Simulation summary

Au₂GaSn₂ (Cmc2₁), under uniaxial strain of +2.4% in the [010] direction, other dimensions fixed by DFT (r2SCAN) => density of states within about 0.2 eV of the Fermi energy 0.245 states/eV per atom, strain-induced change in total energy 4.761 meV atom⁻¹, uniaxial stress (tension positive) 2.530 GPa
MnAg₃ (I4/mmm) by hybrid DFT (HSE06) (remark: not the ground state) => net spin moment 1.16 μB/atom
PdNi₇ (P-6m2) by EAM (force field) => elastic stiffness coefficient c44 49.10 GPa, Poisson's ratio (Hill) 0.318, isotropic aggregate VP 5.152 km s⁻¹, aggregate shear-wave velocity VS 2.660 km s⁻¹, elastic Debye temperature θD 392.1 K
RbMnC₃N₃ (Fm-3m), constrained to the CsMnC₃N₃ lattice by DFT (LDA) => net spin moment 0.12 μB/atom
Al5PtPd2 (I4/mmm) by hybrid DFT (HSE06) => calculated VBM–CBM gap 0.00 eV
NbIrSi (Imma), constrained to the NbNiSi lattice by optB88-vdW => calculated VBM–CBM gap 0.00 eV
Mg₂LaTaO₆ (R-3), external pressure of 2.5 GPa by DFT-PBEsol => atomic volume 12.6 A^3/atom
Au3NbSe3Te (R3m) by PET-OMat-S+D3(BJ) (machine-learned potential) => formation energy from the elements -0.20 eV atom⁻¹
Ti₂Se₃ (P2₁/m) by MACE-MPA-0 (machine-learned potential) => formation energy from the elements -1.19 eV atom⁻¹
Ta₂IrAl₅ (C2/m), +3.6% uniaxial strain parallel to [010] by TASK => density of states within about 0.2 eV of the Fermi energy 0.447 states/eV per atom
Ti10Mn8FeCu (I4/mmm) by MACE-MPA-0 (machine-learned potential) (remark: without LO-TO splitting) => maximum zone-center phonon frequency (no LO-TO splitting) 277 cm^-1
B2 lead selenide, external pressure of 2 GPa by DFT (LDA) => atomic volume 23.9 A^3/atom; vs lab value: PbSe (Fm-3m) at ambient pressure: volume = 28.71 Å³/atom (diffraction)
Hf2Ir2Co2InGa (P-4m2), -1% biaxial strain in the (001) plane by PET-OMat-S (machine-learned potential) => strain-induced change in total energy 2.253 meV atom⁻¹, mean in-plane normal stress in the tension-positive convention -2.224 GPa
Cr2FePtNi2 (P4mm) by MS1 => density of states within about 0.2 eV of the Fermi energy 0.818 states/eV per atom, electron spin polarization in an energy window around EF 11.12 %, largest local magnetic moment (spin contribution) 2.852 Bohr magnetons
urea phase IV (CH₄N₂O), external pressure of 0.5 GPa by HSE06+D3(BJ) => electron effective mass 1.01 m_e
Zr₃W₂ (I4/mmm), +0.8% uniaxial strain parallel to [001] by HSE03 => density of states within about 0.2 eV of the Fermi energy 1.052 states/eV per atom, strain-induced change in total energy 0.234 meV atom⁻¹, uniaxial stress (tension positive) 0.694 GPa
tetragonal dimolybdenum boride (I4/mcm), -3% (100) biaxial strain by DFT-PBEsol => atomic volume 11.6 A^3/atom; vs lab value: unstrained Mo2B (I4/mcm): volume = 12.15 Å³/atom (diffraction)
1T-SiTe2 (P-3m1) by r2SCAN+D4 => atomic volume 28.1 A^3/atom
K2FeFCl4 (P4/mmm) by DFT-PBEsol (remark: not the ground state) => net spin moment 0.62 μB/atom
Cu₆Fe₂SnS₈ (P-4m2), +1.5% (001) biaxial strain by DFT (r2SCAN) (remark: not the ground state) => density of states within about 0.4 eV of the Fermi energy 0.426 states/eV per atom, electron spin polarization in an energy window around EF 25.53 %, largest local magnetic moment (spin contribution) 3.281 Bohr magnetons, strain-induced change in total energy 2.317 meV atom⁻¹, mean in-plane normal stress in the tension-positive convention 1.479 GPa
CaAl₂Te₄ (P-42m) by DFT (LDA) => electron effective mass 0.21 m_e
Y2ZrO2 (I4/mmm), on the lattice of La2ZrO2 by MS1 => calculated VBM–CBM gap 0.00 eV
RhGe₂ (Fm-3m) by AM05 => atomic volume 16.7 A^3/atom
Sr₄AgCu₃ (Pmm2) by DFT (r2SCAN) => atomic volume 29.2 A^3/atom